Calculated properties

- ScxHf1−xRu (x = 0.733) [Pm-3m], random-alloy phase: r2SCAN meta-GGA volume 16.4 Å³/atom
- Ba0.5Sr1.5CuO3 [Immm], random alloy: r2SCAN meta-GGA volume 15.1 Å³/atom
- MnVAs [P4/nmm]: r2SCAN meta-GGA volume 14.9 Å³/atom; vs observed: volume = 14.97 Å³/atom (diffraction)
- RuxGe1−xO2 (x = 0.75) [P4_2/mnm], random-alloy phase: r2SCAN meta-GGA volume 10.3 Å³/atom